Computed values

| compound | space group | system | functional | remark | result | experiment |
|---|---|---|---|---|---|---|
| Li4BaAs2 | R-3m, rhombohedral | (11-20) facet, film 11.1 angstroms in thickness | rev-vdW-DF2 | - | theoretical minimum direct band gap 0.954 eV | - |
| In3Ga2AsSb4 | Cm, monoclinic | - | HISS | - | theoretical minimum direct band gap 0.588 eV; orientationally averaged effective hole mass (harmonic average) 0.082 m_e | - |
| ordered SrSe0.8Te0.2 | I4/m, tetragonal | (001) facet, film 12.6 angstroms in thickness | BEEF-vdW | - | theoretical minimum direct band gap 2.317 eV | - |
| RbNaHg2Br6 | R-3, rhombohedral | (11-20) facet, film 14.2 angstroms in thickness | PBEsol+D3 | doubtful: the cells may differ in a second way, such as a distortion that only some of them made, so their differences needn't come from the stated change | theoretical minimum direct band gap 2.398 eV | - |
| Li2PtBr6 | P-31m | - | rVV10 | - | theoretical minimum direct band gap 1.430 eV | - |
| Cd2SiO4 | Fddd | (001) surface, 14.8 Å film | HSE06 | - | theoretical minimum direct band gap 2.920 eV | - |
| RbGaPH | P3m1, trigonal | (11-20) facet, film 7.9 angstroms in thickness | HSE06 | - | theoretical minimum direct band gap 2.373 eV | - |
| RaBe2P2 | I4/mmm | - | HSE06 | - | theoretical minimum direct band gap 1.138 eV; orientationally averaged effective hole mass (harmonic average) 0.263 m_e | - |
| ordered Rb0.8K0.2F | I4/m, tetragonal | (001) facet, film 11.1 angstroms in thickness | HSE06 | - | theoretical minimum direct band gap 6.654 eV | - |
| BeZnSn2As4 | I-42m, tetragonal | - | r2SCAN | - | theoretical minimum direct band gap 0.591 eV | - |
| Ag2CdSiS3Te | Cm | (010) surface, 15.7 Å film | r2SCAN | - | theoretical minimum direct band gap 1.684 eV | - |
| CsSnSe3 | P-1, triclinic | - | HSE06 | - | theoretical minimum direct band gap 2.235 eV | - |
| Sr4CaO5 | I4/m | (110) surface, 22.6 Å film | r²SCAN-L | - | theoretical minimum direct band gap 2.411 eV | - |
| Ba2ZnNAs | P21/m | - | HSE06 | - | theoretical minimum direct band gap 1.423 eV | - |
| LuBiO4 | P2/c | - | HSE06 | - | theoretical minimum direct band gap 1.983 eV | - |
| Pb2SnSeTe2 | P3m1 | (11-20) surface, 4.4 Å film | HISS+SOC | - | theoretical minimum direct band gap 1.530 eV | - |
| SrCaGe | P4/nmm, tetragonal | (100) facet, film 7.3 angstroms in thickness | TASK | - | theoretical minimum direct band gap 0.709 eV | - |
| FrKI2 | R-3m, rhombohedral | (11-20) facet, film 13.0 angstroms in thickness | mBEEF | - | theoretical minimum direct band gap 3.942 eV | - |
| LiYI4 | P2/m, monoclinic | - | r²SCAN+D3(BJ) | - | theoretical minimum direct band gap 2.491 eV | - |
| SrSeO3 | P21/m, monoclinic | (001) facet, film 18.7 angstroms in thickness | TASK | - | theoretical minimum direct band gap 4.878 eV | - |
| Lu2Te3 | R-3 | (11-20) surface, 7.3 Å film | HSE06 | - | theoretical minimum direct band gap 1.915 eV | - |
| RbCa2Cl5 | Immm, orthorhombic | - | HSE12 | - | theoretical minimum direct band gap 6.562 eV | - |
| Pd2GeO6 | C2/m | - | r²SCAN+D3(BJ)-ATM | - | theoretical minimum direct band gap 1.885 eV | - |
| ordered Hg0.5Zn0.5S | Pmn21, orthorhombic | (110) facet, film 10.6 angstroms in thickness | HSE06 | - | theoretical minimum direct band gap 1.798 eV | - |
| ordered PbSe0.5Te0.5 | C2/m, monoclinic | - | HSE06 | - | theoretical minimum direct band gap 0.982 eV | PbSe0.5Te0.5 (alloy, Fm-3m): band gap 0.3 eV (300 K, optical gap) |
| wolframite-type ScNbO4 | P2/c, monoclinic | (010) facet, film 5.7 angstroms in thickness | r²SCAN+D3(BJ)-ATM | - | theoretical minimum direct band gap 4.379 eV | bulk ScNbO4 (monoclinic wolframite-type, P2/c): band gap 4.8 eV (powder, UV-vis diffuse reflectance) |
| BeTlCl3 | C2/m, monoclinic | - | HSEsol | - | theoretical minimum direct band gap 5.265 eV | - |
| Ga3Al2PSb4 | R3m, rhombohedral | (11-20) facet, film 8.5 angstroms in thickness | AM05 | - | theoretical minimum direct band gap 1.119 eV | - |
| Mo2SSeTe2 | C2/m, monoclinic | 2D sheet, 1-layer slab | GW (G0W0 from r²SCAN) | - | theoretical minimum direct band gap 2.195 eV | - |
| Mg3N2 | R-3c, rhombohedral | (11-20) facet, film 5.4 angstroms in thickness | r²SCAN+D3(BJ) | - | theoretical minimum direct band gap 0.516 eV | bulk Mg3N2 (anti-bixbyite, Ia-3): band gap 2.8 eV |
| Y2ScAlO6 | P21/c, monoclinic | (010) facet, film 5.5 angstroms in thickness | HSE06 | - | theoretical minimum direct band gap 4.557 eV | - |
| Pb2Sn2S3Se | R-3m, rhombohedral | (10-10) facet, film 4.8 angstroms in thickness | HSE06 | - | theoretical minimum direct band gap 0.799 eV | - |